Calculated properties

* orthorhombic barium copper hafnium sulfide BaCu<sub>2</sub>HfS<sub>4</sub> in I222, orthorhombic, uniaxial [100] strain of +1.2%: PET-OMat-S (machine-learned potential) volume per atom 24.6 Å³/atom
* rhombohedral ordered Cd<sub>0.2</sub>Zn<sub>0.8</sub>Se<sub>0.8</sub>Te<sub>0.2</sub> in R3m, rhombohedral: SOGGA volume per atom 24.2 Å³/atom
* trigonal Zn<sub>3</sub>S<sub>2</sub>Te in P3m1, trigonal: PBEsol+D3(BJ) volume per atom 21.7 Å³/atom
* tetragonal calcium tin sulfide CaSn<sub>2</sub>S<sub>3</sub> in I4/mmm, tetragonal: GGA-PBEsol volume per atom 23.4 Å³/atom
* In2Ga2AsSbP2 in Pm, at 1 GPa: r2SCAN+SOC volume per atom 25.2 Å³/atom
* IrPdZnGa in F-43m: GGA-PBEsol volume per atom 13.7 Å³/atom
* BaPt4Cd in F-43m, -1% biaxial strain in the (001) plane: r²SCAN volume per atom 19.4 Å³/atom
* CdPbS2 in P4/mmm: HSEsol volume per atom 22.7 Å³/atom
* CsRbK2S2 in P4mm: r²SCAN volume per atom 35.0 Å³/atom
* monoclinic strontium monoaluminate in C2, monoclinic, +1.5% (010) biaxial strain: PET-OMat-S (machine-learned potential) volume per atom 14.5 Å³/atom; vs experimental value: unstrained SrAl2O4 (P21): volume = 13.71 Å³/atom (diffraction)
* tetragonal magnesium cadmium oxide Mg<sub>6</sub>CdO<sub>7</sub> in I4/mmm, tetragonal: GGA-PBEsol volume per atom 10.1 Å³/atom
* tetragonal rubidium magnesium antimonide RbMg<sub>4</sub>Sb<sub>3</sub> in P4/mmm, tetragonal, P = 8 GPa: HSE volume per atom 25.5 Å³/atom